Computed values

crystal & symmetry & method & remark & theoretical energy gap [eV] & experiment \\
\hline
EuAl2S4 & Cccm & r2SCAN & - & 1.1 & - \\
Cu2MnSnTe4 & I-42m & r2SCAN+rVV10 & - & 0.3 & - \\
triclinic Ba$_5$Ti$_2$N$_6$ & P$\bar{1}$ & r2SCAN & - & 1.8 & - \\
monoclinic Ti$_6$CN$_5$ & C2/m & r2SCAN & - & 0.0 & - \\
monoclinic CaNi$_2$O$_4$ & P2/c & r2SCAN+U & - & 0.7 & - \\
rhombohedral Ho$_3$ScO$_6$ & R$\bar{3}$ & r2SCAN & 4f levels left out & 5.1 & - \\
trigonal K$_3$NaCr$_2$O$_8$ & - & r2SCAN & - & 3.3 & - \\
monoclinic K$_2$Ti$_2$O$_5$ & C2/m & r2SCAN & - & 3.8 & - \\
ThP2S6 & P42/m & r2SCAN+rVV10 & - & 2.9 & - \\
trigonal Ca$_3$SeS$_2$ & P$\bar{3}$m1 & r2SCAN & - & 2.6 & - \\
rhombohedral RbLaSe$_2$ & R$\bar{3}$m & r2SCAN+rVV10 & - & 2.6 & - \\
orthorhombic YbPtIn$_2$ & Cmcm & r2SCAN & - & 0.0 & - \\
BaGa2Se2S2 & Cccm & r2SCAN+rVV10 & - & 2.5 & - \\
rhombohedral ErAl$_3$(BO$_3$)$_4$ & R32 & r2SCAN & 4f levels left out & 6.4 & - \\
tetragonal Li$_3$UO$_4$ & I4/mmm & r2SCAN+U & - & 2.3 & - \\
RbLiBr2 & Cmcm & r2SCAN+rVV10 & - & 5.0 & - \\
Ag2ZnSnTe2S2 & Fmm2 & r2SCAN+rVV10 & - & 0.0 & - \\
GdNbO4 & P2/c & r2SCAN & - & 3.9 & GdNbO4 (monoclinic fergusonite, C2/c): band gap 4.93 eV (powder, UV-vis diffuse reflectance) \\
cubic Cs$_2$NaTlF$_6$ & Fm$\bar{3}$m & r2SCAN & - & 4.4 & - \\
monoclinic Sr$_2$Bi$_2$O$_5$ & P2$_1$/m & r2SCAN & - & 2.7 & - \\
rhombohedral BaCa$_6$O(PO$_4$)$_4$ & R$\bar{3}$m & r2SCAN & - & 5.0 & - \\
FeSi & Pm-3m & r2SCAN & - & 0.0 & FeSi (cubic): band gap 0.06 eV (approximate, at or below 100 K; gap disappears on warming) \\
AlB$_6$BiO$_{18}$Sr$_6$ & R$\bar{3}$ & r2SCAN & - & 4.8 & - \\
Zr2Pt2InBi & I-42d & r2SCAN & - & 1.0 & - \\